Mo3WS3Se5 (Pm) / LDA / computed widest DOS gap near the Fermi level EF: 0.760 eV / computed occupied-unoccupied gap: 0.760 eV
InBr2 (Pnna), Ga_In defect (4-fold site), 1 in 16 / revPBE0 / computed widest DOS gap near the Fermi level EF: 3.929 eV / computed occupied-unoccupied gap: 3.929 eV
B7P4AsSb2 (Cm), v_Sb^× defect (site 1 of 2), 28-atom cell / HSE06 / computed widest DOS gap near the Fermi level EF: 0.298 eV / computed occupied-unoccupied gap: 0.298 eV / total spin magnetic moment of the cell: 1 μB / max. atomic spin moment ms: 0.213 μB
NiBaO3 (P6_3mc) / SCAN+rVV10 / computed widest DOS gap near the Fermi level EF: 1.780 eV / computed occupied-unoccupied gap: 1.780 eV
ZnMoO4, sheet / HISS / computed widest DOS gap near the Fermi level EF: 5.178 eV / computed occupied-unoccupied gap: 5.178 eV
Mn2SCl2 (C2/m) / rVV10 / computed widest DOS gap near the Fermi level EF: 1.349 eV / computed occupied-unoccupied gap: 1.349 eV
SrInClBr2 (P21/m), neutral Cl vacancy, 30-atom cell / HSE06 (remark: doubtful: a label or description may not fit the structure that was computed) / computed widest DOS gap near the Fermi level EF: 1.952 eV / computed occupied-unoccupied gap: 0.950 eV / max. atomic spin moment ms: 0.163 μB
Gd2O3 (Ia-3), Lu substituting for Gd (site 1 of 2), 1 in 16 / HSE06 / computed widest DOS gap near the Fermi level EF: 5.035 eV / computed occupied-unoccupied gap: 5.035 eV / total spin magnetic moment of the cell: 105 μB / max. atomic spin moment ms: 6.929 μB; vs experiment: undoped Gd2O3 (bixbyite, Ia-3): band gap 5.3 eV
Pt4S3Se5, In substituting for Pt (site 3 of 4) in a sheet, 1 in 12 / HSE06 / computed widest DOS gap near the Fermi level EF: 1.827 eV / computed occupied-unoccupied gap: 0.000 eV
PdCs2H2 (Pnnm), v_Pd^× defect, 30-atom cell / HISS / computed widest DOS gap near the Fermi level EF: 2.856 eV / computed occupied-unoccupied gap: 2.856 eV
Al5InSb6 (P3m1) / HSE06 / computed widest DOS gap near the Fermi level EF: 1.455 eV / computed occupied-unoccupied gap: 1.455 eV
ZrSe2 (P6_3/mmc), I_Se defect (site 2 of 2), 1 in 24 / HSE06+D3(BJ) / computed widest DOS gap near the Fermi level EF: 0.558 eV / computed occupied-unoccupied gap: 0.000 eV; vs experiment: undoped ZrSe2 (P-3m1): band gap 1.18 eV
B1 AlN / r2SCAN+rVV10 / computed widest DOS gap near the Fermi level EF: 5.534 eV / computed occupied-unoccupied gap: 5.534 eV; vs experiment: AlN (2H, P63mc): band gap 6.2 eV (direct)
Al3Ga4P4As3 (Imm2), v_P^× defect (site 1 of 4), 28-atom cell / HSE06 / computed widest DOS gap near the Fermi level EF: 0.928 eV / computed occupied-unoccupied gap: 0.000 eV
Al4InSc3N8 (Cm) / HSE06 / computed widest DOS gap near the Fermi level EF: 2.369 eV / computed occupied-unoccupied gap: 2.369 eV
Co4B6O13 (I-43m), v_B^× defect, 46-atom cell / HSE12 (remark: not the ground state) / computed widest DOS gap near the Fermi level EF: 2.148 eV / computed occupied-unoccupied gap: 0.505 eV / total spin magnetic moment of the cell: 27 μB / max. atomic spin moment ms: 2.846 μB
In2CdO4 (I4_1/amd) / r2SCAN-L / computed widest DOS gap near the Fermi level EF: 1.246 eV / computed occupied-unoccupied gap: 1.246 eV
PdCa4N2 (Cmcm) / HSE06 (remark: doubtful) / computed widest DOS gap near the Fermi level EF: 0.828 eV / computed occupied-unoccupied gap: 0.828 eV
SnSrS3 (Cmcm), Te_S defect (5-fold site), 1 in 18 / r²SCAN / computed widest DOS gap near the Fermi level EF: 0.470 eV / computed occupied-unoccupied gap: 0.470 eV
Zn3SSe2 (P3m1), v_S^× defect (site 1 of 2), 36-atom cell / BLYP / computed widest DOS gap near the Fermi level EF: 1.478 eV / computed occupied-unoccupied gap: 1.478 eV
Al2InNP2 (I-4m2) / r2SCAN0 / computed widest DOS gap near the Fermi level EF: 1.926 eV / computed occupied-unoccupied gap: 1.926 eV
CuRb2Cs3Sb2 (R-3m), v_Sb^× defect, 32-atom cell / Hartree-Fock (remark: doubtful) / computed widest DOS gap near the Fermi level EF: 4.442 eV
V2MnBaK2O8 (P-3m1) / HSE06 / computed widest DOS gap near the Fermi level EF: 3.921 eV / computed occupied-unoccupied gap: 3.921 eV / max. atomic spin moment ms: 4.216 μB
Bi2LaO4I (P4/mmm), Mg_Bi defect, 1 in 8 / PBEsol / computed widest DOS gap near the Fermi level EF: 1.575 eV / computed occupied-unoccupied gap: 0.000 eV